DFT results

SevenNet-l3i5 (machine-learned potential) gives VZrCN [I4₁md] a mean atomic volume of 10.9 Å^3/atom.
rVV10 gives cadmium gallium telluride (CdGa₂Te₄) [R-3m] a mean atomic volume of 32.9 Å^3/atom. Experimentally, CdGa2Te4 (I-4) has a volume of 31.32 Å³/atom (diffraction).
r2SCAN meta-GGA gives In2PSb [C2/m] a N(E) within ~0.2 eV of E_F of 0.434 states/eV per atom and an average Fermi velocity of 8.047 10⁵ m/s.
HSE06 hybrid DFT gives Mg₂CdBN₃ [P6₃/mmc] (on the lattice of Mg2ZnBN3) a calculated energy band gap of 0.50 eV.
HSE06 hybrid DFT predicts that In2SnSTe2 [P3m1] (remark: without LO-TO splitting) has a highest Γ-point phonon frequency of 186 cm-1.
WC predicts that CsLiGeF6 [P312] (+3% biaxial strain in the (0001) plane) has a strain-induced change in total energy of 3.176 meV per atom and an average of the two in-plane principal stresses (tension taken as positive) of 1.301 GPa.
HSE06 hybrid DFT gives CuZnSn₂O₆ [R3] a largest atomic spin magnetic moment of 0.681 μB.
PET-MAD-S 1.6 (machine-learned potential) predicts that CdAl4As4S [R3m] (+1.5% biaxial strain in the (0001) plane) has a direction-averaged lattice contribution to the thermal conductivity at room temperature of 19.25 W/m-K, a lattice thermal conductivity perpendicular to the c axis at room temperature of 25.15 W/m-K and an orientation-averaged phonon thermal conductivity at room temperature for isotopically pure material of 19.51 W/m-K.
PBE0 gives Sn₄CdSTe₄ [R3m] a calculated energy band gap of 0.63 eV.
r²SCAN+SOC gives La₂AgIn₃ [P3m1] (at 3 GPa) a N(E) within ~0.2 eV of E_F of 0.157 states/eV per atom.
HSE06 hybrid DFT gives magnesium selenate (MgSeO₄) [I-4] a calculated lowest direct bandgap of 6.327 eV.
N12-SX gives Ag₂GaBO₄ [I-4] a m_e* of 0.38 m_0.
HSE06 hybrid DFT gives AgCuAl₂S₂Te₂ [C2] a m_e* of 0.23 m_0.
r²SCAN+D3(BJ) predicts that LaYLuF3Br6 [Cm] has a highest Gamma-point phonon wavenumber of the calculated cell of 499.9 cm-1 and a mixing energy relative to YLu₂F₃Br₆ and La₂YF₃Br₆ in the C2/m structure of 1.429 meV per atom.
PET-OMat-S (machine-learned potential) gives pyrochlore calcium pyrotantalate (at 2.5 GPa) a mean atomic volume of 13.1 Å^3/atom. Experiment gives Ca2Ta2O7 (Fd-3m) at ambient pressure a volume of 12.67 Å³/atom (diffraction).
DFT (PBEsol) gives HfZrCu₂ [P4mm] an elastic tensor component C13 of 113.1 GPa, an elastic tensor component C33 of 190.2 GPa, an elastic tensor component C44 of 72.45 GPa, a Hill-averaged Poisson ratio of 0.313, a polycrystalline longitudinal sound velocity of 4.591 km s⁻¹ and a polycrystalline transverse sound velocity of 2.396 km s⁻¹.
PBEsol+DMFT gives MnGaAl [P4₂/mmc] a largest long-lived d-shell local moment in the paramagnetic state of 1.213 μB, a largest instantaneous d-shell moment m_inst of 2.225 μB and a quasiparticle mass enhancement factor m*/m_b of 2.674.
HSE06 hybrid DFT gives NbNi2Ag [P4/mmm] a calculated energy band gap of 0.00 eV.
PET-OMAD-S (machine-learned potential) gives Hg2SSe [I-42d] a mean atomic volume of 27.0 Å^3/atom.
HSE06 hybrid DFT predicts that Y2RuNiZn [Imm2] has a softest optical mode frequency at q = 0 (negative if unstable) of 88.11 cm-1.
DFT (PBEsol) gives BaSrPtGa [R3m] (at 2 GPa) a softest optical mode frequency at q = 0 (negative if unstable) of 62.84 cm-1.
r2SCAN meta-GGA gives Ag2GaAlO4 [Pmma] (remark: doubtful) a direction-averaged lattice contribution to the thermal conductivity at room temperature of 22.28 W/m-K and an orientation-averaged phonon thermal conductivity at room temperature for isotopically pure material of 22.61 W/m-K.
MACE-MPA-0 (machine-learned potential) gives Pb₂Sn₂SSe₃ [Pmm2] a mean atomic volume of 28.4 Å^3/atom.
HSE06 hybrid DFT gives RbZn5 [P6/mmm] a calculated energy band gap of 0.00 eV.